Simulation summary

Compound	Space group	Case	Theory	Remark	Result	expt.
BiTa6O10(AsO4)5	#1	(001) facet	r²SCAN+rVV10	a learned potential puts a cut that couldn't be used 0.07 J/m² lower	CBM depth below vacuum (semi-local functional) 7.75 eV; ionization potential (semilocal DFT) 9.78 eV	-
ordered PtGa0.5Al0.5	#4	-	r²SCAN+rVV10	-	shear elastic modulus 75 GPa; Young's modulus of elasticity 201 GPa	-
Bi2Ge2S7	P1	-	r²SCAN+rVV10	-	shear elastic modulus 10 GPa; Young's modulus of elasticity 24 GPa	-
LiAlP2S6	#5	-	r²SCAN+rVV10	-	density ρ 2.44 g cm⁻³; signed distance to the hull of all other phases (positive above) -26 meV per atom; atomization energy per atom 3.86 eV atom⁻¹	-
Cu3Sn	P63/mmc	-	r²SCAN	-	volume 14.0 A^3/atom	Cu3Sn (Cmcm): volume 14.29 Å³/atom (293 K, diffraction)
Nb2PtS6	#164	(0001) facet	RPBE	-	RPBE-calculated carbon adsorption energy ΔE_C* 4.48 eV; CH3 adsorption energy (RPBE) 0.63 eV; RPBE adsorption energy of C relative to that of CH3 3.85 eV	-
RaS	Cmcm	-	r²SCAN	-	ε_∞ (r2SCAN) 5.03	-
CsKAl6O4N4	#21	(010) facet	r²SCAN	may be polar	surface energy 2.08 J m-2	-
Ir3Pd13Sb16	P-3m1	-	r²SCAN	-	shear elastic modulus 36 GPa; Young's modulus of elasticity 98 GPa	-
ZrPt5Si	P4/mmm	(113) surface	r²SCAN	-	surface energy 1.90 J m-2	-
ordered W0.5Mo0.5Se2	#6	-	r²SCAN+rVV10	-	interlayer sliding barrier 1.73 meV/Å^2; sliding barrier ΔE_slide (larger value if there are two inequivalent gaps) 1.73 meV/Å^2	-
In3Se4S	#156	-	r²SCAN+rVV10	-	volume 25.9 A^3/atom	-
CsNbWN4	#166	-	r²SCAN+rVV10	-	compression modulus 49 GPa	-
RbGaC9Te2	#53	-	r²SCAN+rVV10	-	total magnetic moment per atom 0.00 μ_B/atom	-
GeSi4H2	P-3m1	-	r²SCAN+D4	-	Young's modulus of elasticity 68 GPa	-
In5Te6	C2/m	(20-1) surface	r²SCAN+rVV10	-	surface energy 0.43 J m-2	-
CsZr3N4	R-3m	-	r²SCAN+rVV10, with faces that a learned potential relaxed and DFT didn't	-	energy of formation of a 5 nm nanocrystal based on surface slabs optimised with an ML potential instead of DFT -1.519 eV atom⁻¹	-
SnNb2O6	R3	-	r²SCAN	-	total magnetic moment per atom 0.00 μ_B/atom	-
wurtzite CoO	#186	-	r²SCAN+U	-	maximum local magnetic moment 2.46 Bohr magnetons; magnetic polarization J 0.00 T; energy of the lowest non-ferromagnetic order relative to the ferromagnetic state -56 meV per magnetic atom	CoO (NaCl type, Fm-3m): ordered moment 3.8 μB (for Co, extrapolated to 0 K)
Mg3CdO4	Cmmm	-	r²SCAN	-	shear elastic modulus 98 GPa; Young's modulus of elasticity 244 GPa	-
Pd2Te3	R-3c	-	r²SCAN	-	shear elastic modulus 18 GPa; Young's modulus of elasticity 51 GPa	-
Hf3GeO8	#121	ion: Cu, by: interstitial, directions: 1	r²SCAN (on a learned potential's structures, which DFT didn't relax again where its forces were small, with any size correction from that potential's own relaxations)	-	lowest energy barrier for long-range migration of interstitial Cu 1.14 eV	-
Mo3NiB3	Cmcm	-	r²SCAN	-	compression modulus 319 GPa	-
Ba4Sr12LaAsS16	#2	neutral sulfur monovacancy (V_{S})	r²SCAN+rVV10	-	total magnetic moment change ΔM upon vacancy formation 0.02 Bohr magnetons	-